First-principles data

Formula, Symmetry, System, Method, Remark, Result, experiment
ordered NiGe0.5Si0.5, Pmc21, -0.5% biaxial strain in the (010) plane, PBEsol, -, N(E) within ~0.2 eV of E_F 0.278 states/eV per atom; strain energy per atom 0.549 meV atom⁻¹; direction-averaged in-plane stress σ_ip (positive for tension) -1.338 GPa, -
Na2NbSbO6, R-3, R-3 order with 100% unlike pairs, revTPSS, doubtful: it includes the strain energy of another functional's geometry, ΔE relative to the R3 configuration 2.365 meV atom⁻¹, -
SnPb2Si3Ge6, P31m, -0.8% biaxial strain in the (0001) plane, PBEsol, -, atomic volume 25.2 Å³/atom, -
ordered Si0.5Ge2.5P4, Cc, -, HSE06@PBE, -, calculated E_gap 0.38 eV, -
InGaAlP3, Cm, -1% uniaxial strain along [010], PBE+D3(BJ), -, hole effective mass (harmonic mean over directions) 0.251 mₑ, -
vacancy-ordered double perovskite Cs2SnI6, -, -, LDA, -, atomic volume 40.4 Å³/atom, "volume = 43.67 Å³/atom (293 K, diffraction)"
SrCaGaTaO6, I-4, +3.6% biaxial strain in the (001) plane, r2SCAN, doubtful, m_e* 3.65 mₑ, -
W4S3Se5, Cm, +0.75% biaxial strain in the (100) plane, GFN1-xTB (tight binding), doubtful, m_e* 0.67 mₑ, -